Simulation summary

1. Mg₂Pt₃O₈ (P6₃mc, #186): r2SCAN meta-GGA bulk modulus 145 GPa
2. ordered Hf₀.₅Ti₀.₅O₂ (Pca2₁, #29): r2SCAN meta-GGA bulk modulus 191 GPa; vs measured: Hf0.5Ti0.5O2 (columbite-type (alpha-PbO2), disordered cations, Pbcn): bulk modulus 147 GPa (ceramic, 300 K, high-pressure x-ray diffraction)
3. nickel gallium sulfide (P-3m1, #164): r²SCAN+rVV10 bulk modulus 46 GPa
4. Sc₄TiTaMo₄C₁₀ (R3m, #160): r2SCAN meta-GGA bulk modulus 261 GPa
5. ZnAlSbSe (Pmn2₁, #31): r²SCAN+rVV10 bulk modulus 59 GPa
6. RbCu2VTe4 (Ama2): r2SCAN meta-GGA bulk modulus 19 GPa
7. GeIrS (P2₁/c, #14): r²SCAN+rVV10 bulk modulus 172 GPa
8. Mg₂Cu₃Zn (P6₃/mmc, #194): r2SCAN meta-GGA bulk modulus 98 GPa
9. Ba6HgMn4O15 (R32): r²SCAN+U bulk modulus 101 GPa
10. AgInTeSe (Cc, #9): r²SCAN+rVV10 bulk modulus 49 GPa
11. CaWN₂ (P6₃/mmc, #194): r2SCAN meta-GGA bulk modulus 250 GPa
12. delafossite cuprous ferrite (R-3m, #166): r²SCAN+U+rVV10 bulk modulus 163 GPa; vs measured: bulk modulus 148 GPa (powder, high-pressure X-ray diffraction)
13. SrNd₃Te₄ (Pm-3m, #221): r2SCAN meta-GGA bulk modulus 55 GPa
14. CaBi₂O₄ (C2/m, #12): r²SCAN+rVV10 bulk modulus 56 GPa
15. Sc₂BC₂ (I4/mmm, #139): DFT (PBEsol) bulk modulus 148 GPa
16. AgZn₂AlTe₄ (I-42m, #121): r²SCAN+rVV10 bulk modulus 51 GPa
17. TiMnFeBe (F-43m, #216): r2SCAN meta-GGA bulk modulus 153 GPa
18. Sr₃Ti₂Ge(BO₃)₆ (P-1, #2): r2SCAN meta-GGA bulk modulus 123 GPa
19. TaIr₃B₄ (P6₃/m, #176): r2SCAN meta-GGA bulk modulus 287 GPa
20. AlHO (Cmmm, #65): r2SCAN meta-GGA bulk modulus 134 GPa
21. MgHf₃S₆ (C2/m, #12): r²SCAN+rVV10 bulk modulus 80 GPa
22. Pd2TiO6 (P21/m): r2SCAN meta-GGA bulk modulus 97 GPa
23. ZnBe₃₁O₃₂ (P-4m2, #115): r2SCAN meta-GGA bulk modulus 222 GPa
24. InMoS₂ (R-3m, #166): r²SCAN+rVV10 bulk modulus 50 GPa
25. MgTi₅N₆ (C2/m, #12): r2SCAN meta-GGA bulk modulus 274 GPa
26. Li₂Y₂MgHfZr₃N₈ (P3m1, #156): DFT (PBEsol) bulk modulus 183 GPa
27. TmAgPo₂ (P-3m1, #164): r²SCAN+rVV10 bulk modulus 53 GPa
28. CsRbGa₂TaO₅(AsO₄) (Pm, #6): r2SCAN meta-GGA bulk modulus 60 GPa
29. aluminum vanadate (Cmm2, #35): r2SCAN meta-GGA bulk modulus 208 GPa
30. Y₃Cu₂Al₇ (R-3m, #166): r2SCAN meta-GGA bulk modulus 95 GPa
31. ZnAl (P6₃/mmc, #194): r2SCAN meta-GGA bulk modulus 89 GPa
32. beta-cadmium diphosphide (P4₃2₁2, #96): r2SCAN meta-GGA bulk modulus 62 GPa